Computed values

## Sr2SnO4 (strontium orthostannate) (P4_2/ncm)
r2SCAN meta-GGA results
enthalpy of formation: -2.65 eV/atom

## Y5N6 (I4/mmm)
r2SCAN meta-GGA results
enthalpy of formation: -1.62 eV/atom

## Ni5Co6Lu5 (Imm2)
r2SCAN meta-GGA results
enthalpy of formation: -0.29 eV/atom

## NaBaLaWO6 (Pnnn)
r2SCAN meta-GGA results
enthalpy of formation: -2.86 eV/atom

## MgSr3Ge5O14 (P321)
r2SCAN meta-GGA results
enthalpy of formation: -2.40 eV/atom

## Ir8Ti2CsSb2 (P4/mmm)
r2SCAN meta-GGA results
enthalpy of formation: -0.57 eV/atom

## SnCu3K2O6 (P-3m1)
r2SCAN+U+rVV10 results
enthalpy of formation: -1.31 eV/atom

## Ag2Rb13P5 (Cmcm)
r2SCAN+rVV10 results
enthalpy of formation: -0.35 eV/atom

## AlSF (P-6m2)
r2SCAN meta-GGA results
enthalpy of formation: -2.18 eV/atom

## MoTe2 (molybdenum ditelluride) (P6_3/mmc)
HSE06+D3 results
enthalpy of formation: -0.34 eV/atom
measured: MoTe2 (P21/m): formation enthalpy -84 kJ/mol, or -0.2902 eV/atom (powder, 298.15 K, quoted from O'Hare and Hope)

## Pd23Ba12B (P3m1)
r2SCAN meta-GGA results
enthalpy of formation: -0.61 eV/atom

## Ta2BC (Cmcm)
r2SCAN meta-GGA results
enthalpy of formation: -0.73 eV/atom

## ordered SrGa0.5Al0.5 (R3m)
r2SCAN+rVV10 results
enthalpy of formation: -0.37 eV/atom

## ordered Sr0.8Ca0.2O (P3m1)
r2SCAN meta-GGA results
enthalpy of formation: -2.93 eV/atom

## NbBiK2O6 (Pmc2_1)
r2SCAN meta-GGA results
enthalpy of formation: -2.00 eV/atom

## ordered Ba0.5Sr0.5HfPd2 (P4/mmm)
DFT (PBEsol) results
enthalpy of formation: -0.56 eV/atom